formula; symmetry; case; lab value; theory; remark; result
PdPtSbI; P3m1; (11-20) surface, 4.2 Å film; -; DFT (PBEsol); -; vacuum work function 4.48 eV
CaTlScN2; R3m; (11-20)-oriented surface, 3.4-Å-thick slab; -; DFT (PBEsol); -; calculated min. direct gap 1.101 eV
stishovite (SiO2); P42/mnm; (110) surface, 8.9 Å film; SiO2 (amorphous): electron affinity = 0.9 eV (298 K); r2SCAN meta-GGA; -; electron affinity (EA) 3.70 eV
MgBi; -; film, in (11-20) orientation,, thickness ≈ 9 Å, Pb substituted for the outermost Mg; -; DFT (PBEsol); doubtful; vacuum work function 3.65 eV
rock-salt YN; Fm-3m; -; smallest direct gap = 1.45 eV (powder, optical absorption edge); HSE06@PBE; -; calculated min. direct gap 1.650 eV
ZrNi4Zn; F-43m; neutral point defect V(Zr), 24-atom host supercell; -; LAK; -; mean density of states in a window of roughly ±0.4 eV centred on E_F 0.685 states/eV per atom
w-InN; -; (10-10)-oriented surface, 9.3-Å-thick slab; -; HSE06 hybrid DFT; -; E_vac − E_VBM 5.71 eV
ordered AlP0.5As0.5; Cm; -; -; GFN1-xTB (tight binding); -; volume per atom 21.5 A^3/atom
BiSb3Se2Te4; Cm; two-dimensional crystal, 1L nanosheet; -; PBE+D3(BJ); -; formation enthalpy -0.14 eV per atom
Fe2Pt3Ni3; Pmm2; neutral point defect Pt(Fe) (site 2 of 2), pure-element reservoirs, 32-atom supercell; -; SevenNet-0 (machine-learned potential); -; defect formation enthalpy ΔH_f 0.51 eV
WN; -; film, in (10-10) orientation,, thickness ≈ 8 Å, In substituted for the outermost W; -; DFT (PBE); -; mean density of states in a window of roughly ±0.2 eV centred on E_F 0.422 states/eV per atom
MgZnSiO4; I2_12_12_1; point defect In(Zn), substitution level 1/4; -; PET-OMat-S (machine-learned potential); -; substitution energy 1.63 eV
HgSnN2; P3m1; (11-20)-oriented surface, 3.5-Å-thick slab; -; PET-OMat-S (machine-learned potential); -; γ_surf 0.45 J/m2
SnO; -; point defect In(Sn) in a sheet, In doping level: 12.5%; -; DFT (PBEsol); -; "z_max − z_min of the atomic positions 2.379 angstrom; average bond length at the dopant site (4 nearest neighbors) 2.219 angstrom; relative change in area per atom 1.124 %"
Zr2Ir; I4/mcm; -; -; DFT (PBEsol); -; volume per atom 19.7 A^3/atom
AlN; Fm-3m; (1 1 0)-oriented surface, 15.7-Å-thick slab; -; DFT (PBEsol); -; "average distance from each atom to its closest neighbor 1.980 angstrom; film thickness measured between the outermost atomic centers 14.22 angstrom; closest atom–atom distance 1.927 angstrom"